Computed values

[DFT-PBEsol] Cs4Au6S5 in #157, under uniaxial strain of -1.5% in the [11-20] direction: volume per atom = 32.0 Å³ per atom; vs experiment: unstrained Cs4Au6S5 (P31m): volume = 32.04 Å³/atom (diffraction)
[DFT (LDA)] Mg3FeTe4 in #115, under biaxial strain of +3.6% in the (110) plane: volume per atom = 30.7 Å³ per atom
[DFT-PBEsol] CoNi3Si4 in Pmc21, +2.4% biaxial strain in the (001) plane: volume per atom = 12.1 Å³ per atom
[BLYP] CoCuSi4 in #166, under biaxial strain of +3% in the (0001) plane: volume per atom = 15.2 Å³ per atom
[PET-OMat-S (machine-learned potential)] ZrTaCoSi2 in #119, under biaxial strain of -2% in the (001) plane: volume per atom = 15.4 Å³ per atom
[SevenNet-l3i5 (machine-learned potential)] Sn2CO in R-3m: volume per atom = 15.0 Å³ per atom
[DFT-PBEsol] ScGaAl2O6 in R32, R32 order with 25% unlike pairs: volume per atom = 9.6 Å³ per atom
[PET-OMat-S+D3(BJ) (machine-learned potential)] Ge3SiO8 in Immm: volume per atom = 9.2 Å³ per atom
[PET-OMat-S (machine-learned potential)] A15 Ta3Au in Pm-3n, +1.5% biaxial strain in the (001) plane: volume per atom = 18.3 Å³ per atom; vs experiment: unstrained Ta3Au (Pm-3n): volume = 17.78 Å³/atom (diffraction)
[MACE-MPA-0 (machine-learned potential)] kesterite-type Cu2ZnSnSe4, under 1 GPa: volume per atom = 23.5 Å³ per atom; vs experiment: Cu2ZnSnSe4 (I-42m) at ambient pressure: volume = 22.93 Å³/atom (diffraction)
[MACE-MPA-0 (machine-learned potential)] AlB2N3 in #36, under biaxial strain of +1.6% in the (010) plane: volume per atom = 7.5 Å³ per atom
[PET-MAD-S 1.6 (machine-learned potential)] NaCl-type LaS, under 3 GPa: volume per atom = 24.8 Å³ per atom; vs experiment: LaS (Fm-3m) at ambient pressure: volume = 24.24 Å³/atom (diffraction)
[DFT-PBEsol] GaAlP2 in R3m: volume per atom = 20.3 Å³ per atom
[DFT-PBE] CuInAl4S8 in #160: volume per atom = 18.9 Å³ per atom
[DFT-PBE] B6N5P in #8, under biaxial strain of -1.2% in the (001) plane: volume per atom = 6.8 Å³ per atom
[DFT-PBE] ordered Na0.5Li0.5HgTe in #164: volume per atom = 28.2 Å³ per atom
[PET-OMat-S (machine-learned potential)] LuAu3Al7 in R-3c, +0.5% uniaxial strain along [11-20]: volume per atom = 18.0 Å³ per atom; vs experiment: unstrained LuAu3Al7 (R-3c): volume = 17.52 Å³/atom (diffraction)
[DFT-r2SCAN] ordered Sn0.5Si0.5C in #156: volume per atom = 14.1 Å³ per atom
[DFT-PBEsol] cubic AlF3, under uniaxial strain of +3% in the [001] direction: volume per atom = 12.0 Å³ per atom; vs experiment: unstrained AlF3 (R-3c): volume = 10.92 Å³/atom (diffraction)
[DFT-PBE] AgNiSb in #33: volume per atom = 18.4 Å³ per atom
[DFT (LDA)] L21 Co2FeSi: volume per atom = 10.3 Å³ per atom
[DFT-PBE] YInN2 in #129, under uniaxial strain of -1.6% in the [110] direction: volume per atom = 13.8 Å³ per atom
[DFT-PBEsol] AgRu3Si2 in P6/mmm: volume per atom = 15.3 Å³ per atom
[DFT-PBEsol] YScInN3 in #8: volume per atom = 12.7 Å³ per atom
[DFT-PBEsol] ordered In1.5Al0.5BN3 in #8, under 2.5 GPa: volume per atom = 10.9 Å³ per atom
[optB88-vdW] ordered In0.5Ga0.5N in #156, under biaxial strain of +2% in the (10-10) plane: volume per atom = 14.4 Å³ per atom
[MACE-MPA-0 (machine-learned potential)] CoZnTe2 in P3m1: volume per atom = 26.8 Å³ per atom
[SevenNet-l3i5 (machine-learned potential)] Co3Cu3Sn2 in Amm2, -4.5% biaxial strain in the (001) plane: volume per atom = 13.2 Å³ per atom
[PBE+D3(BJ)] InGaS2 in P-6m2, -1% biaxial strain in the (0001) plane: volume per atom = 23.5 Å³ per atom
[DFT-PBEsol] Cd3S2Se in #146: volume per atom = 25.9 Å³ per atom
[DFT-PBEsol] MnFeCo3Ni3 in #99: volume per atom = 10.6 Å³ per atom
[DFT-PBEsol] In4Al2B2Sb3As5 in #38: volume per atom = 25.4 Å³ per atom